Simulation summary

| crystal | space group | system | functional | remark | result | lab value |
|---|---|---|---|---|---|---|
| Heusler SnFeRu2 | - | (001) plane strained biaxially by +2.4%, remaining dimensions unchanged | SevenNet-l3i5 (machine-learned potential) | - | energy relative to the unstrained cell 20.43 meV/atom; mean in-plane stress, positive in tension 8.114 GPa | - |
| half-Heusler lithium zinc phosphide | - | ε = +1% along [001], all other strain components zero | LDA | - | calculated band gap 1.1 eV | unstrained LiZnP (half-Heusler, F-43m): band gap 2.04 eV |
| PtTiSiGe | Pmn21, #31 | ε_[100] = +3%, uniaxial | PBE | - | energy relative to the unstrained cell 4.808 meV/atom; uniaxial stress, positive in tension 3.245 GPa | - |
| CoPdLa4O8 | C2/m, #12 | - | HSE06 | - | largest spin moment on one atom 2.522 μB | - |
| anti-NiAs-type niobium nitride | - | - | LDA | - | bulk modulus 358 GPa | NbN (hexagonal epsilon, P63/mmc): bulk modulus 373 GPa (ceramic, 300 K, ultrasonic measurements) |
| Zr2S3Se | - | sheet | PBEsol+SOC | doubtful: it includes the strain energy of another functional's geometry | energy of formation -1.5 eV/atom | - |
| CuPt-ordered GaInSb2 | R3m, #160 | (0001)-plane biaxial strain: +1.5% | PBEsol | without LO-TO splitting | top optical phonon 200 cm-1 | - |
| InGa2Al3P6 | Pm | +1% biaxial strain in the (010) plane | PET-OMat-S (machine-learned potential) | - | energy relative to the unstrained cell 2.137 meV/atom; mean in-plane stress, positive in tension 1.573 GPa | - |
| AlInCdO4 | R3m, #160 | (0001)-plane biaxial strain: -0.75% | PBEsol | - | calculated band gap 1.0 eV | - |
| SnZrTe4 | P-3m1, #164 | - | r2SCAN+rVV10 | - | density of states within about 0.2 eV of the Fermi level 0.255 states/eV per atom | - |
| NiCoFe2B2 | Fmm2, #42 | - | PBE | - | density of states within about 0.2 eV of the Fermi level 0.982 states/eV per atom; spin polarisation near the Fermi level -24.70 %; largest spin moment on one atom 1.608 μB | - |
| Au3KS2 | C2/m, #12 | - | PBEsol | doubtful | hole mass (harmonic mean over directions) 1.764 m_e | - |
| InTlHg4Sr2 | R-3m, #166 | ε_[0001] = -1.2%, uniaxial | MACE-MPA-0 (machine-learned potential) | - | energy relative to the unstrained cell 0.493 meV/atom; uniaxial stress, positive in tension -0.478 GPa | - |
| AuPt | Pm, #6 | - | LDA | - | density of states within about 0.2 eV of the Fermi level 0.823 states/eV per atom | - |
| InSbOF5 | C2/m, #12 | - | SevenNet-0 (machine-learned potential) | - | shear modulus (Hill average) 9.41 GPa; Young's modulus (Hill average) 24.84 GPa; Poisson's ratio (Hill average) 0.321; longitudinal speed of sound in a polycrystal 2.794 km/s; transverse speed of sound in a polycrystal 1.436 km/s; elastic Debye temperature 190.7 K | - |
| zinc-blende ZnS | F-43m, #216 | (111)-plane biaxial strain: +1% | HSE06@PBE | - | calculated band gap 3.3 eV | unstrained ZnS (sphalerite, F-43m): band gap 3.54 eV (298 K) |
| Heusler SnFe2Ti | Fm-3m, #225 | shear strain of +2.25% between the [001] and [110] directions | PET-OMat-S+D3(BJ) (machine-learned potential) | - | energy relative to the unstrained cell 2.520 meV/atom; shear stress 2.711 GPa | - |
| NbTaC | P3m1, #156 | P3m1 configuration, 17% heteroatomic pairs | PET-OMat-S (machine-learned potential) | - | energy of formation -0.6 eV/atom | - |
| MoSi7C8 | R3m, #160 | - | PBEsol | - | volume 11 Å³/atom | - |
| InScY2N4 | P2/m, #10 | (001)-plane biaxial strain: -1.6% | LDA | - | hole mass (harmonic mean over directions) 0.418 m_e; energy relative to the unstrained cell 8.665 meV/atom; mean in-plane stress, positive in tension -6.930 GPa | - |
| vacancy-ordered double perovskite cesium tin(IV) chloride | Fm-3m, #225 | - | PET-OMAD-S+D3(BJ) (machine-learned potential) | - | lowest optical phonon at the zone centre (negative if imaginary) 55.29 cm⁻¹ | - |
| TlScSSe | R3m | - | SevenNet-l3i5 (machine-learned potential) | - | shear modulus (Hill average) 22.48 GPa; Young's modulus (Hill average) 57.45 GPa; elastic constant C11 79.06 GPa; elastic constant C12 24.76 GPa; elastic constant C13 27.44 GPa; elastic constant C33 70.51 GPa | - |
| TaN (tantalum nitride) | P63/mmc, #194 | constrained to the ZrN lattice | PBE+rVV10L | doubtful | mean Fermi velocity 4.921 10⁵ m/s | - |
| Sr2TiNbO6 | P4/mmm | +1.2% biaxial strain in the (110) plane | WC | - | volume 13 Å³/atom | - |
| RhCu | Pm-3m | - | r²SCAN | - | net moment 0.6 μB/atom | - |
| laurionite (HPbOCl) | - | shear strain of +2.25% between the [001] and [010] directions | LDA | doubtful | hole mass (harmonic mean over directions) 1.348 m_e | - |
| NiCoHfSi2 | I-4m2, #119 | shear strain of +2.25% between the [100] and [001] directions | PBE | - | net moment 0.2 μB/atom | - |
| Zr2MgCaP4 | P4/mmm, #123 | - | PBE | - | density of states within about 0.2 eV of the Fermi level 0.263 states/eV per atom; shear modulus (Hill average) 55.75 GPa; Young's modulus (Hill average) 139.8 GPa; elastic constant C11 209.2 GPa; elastic constant C12 31.90 GPa; elastic constant C13 36.55 GPa | - |
| Ti2ZrHfN4 | Pmmm, #47 | (100)-plane biaxial strain: -1.2% | PBEsol | - | density of states within about 0.2 eV of the Fermi level 0.390 states/eV per atom; energy relative to the unstrained cell 5.925 meV/atom; mean in-plane stress, positive in tension -7.391 GPa | - |
| SiSn | R-3m, #166 | - | r²SCAN | - | energy of formation 0.3 eV/atom | - |
| Ge3Si3N8 | C2 | - | AM05 | - | mean electron mass 0.39 m_e | - |
| CrCuTe2 | P-4m2, #115 | ε_[100] = +2%, uniaxial | PBEsol | - | volume 26 Å³/atom | - |